According to DFT-r2SCAN, orthorhombic tridymite (O2Si) in C222_1, orthorhombic (uniaxial strain ε = -0.8% along [100]) has a volume of 14.7 Å³/atom. When unstrained O2Si (C2221) is measured, the volume is 15.08 Å³/atom (diffraction). According to DFT-PBEsol, Ca2ThS4 in Cmmm (-1.5% uniaxial strain along [001]) has a volume of 26.4 Å³/atom.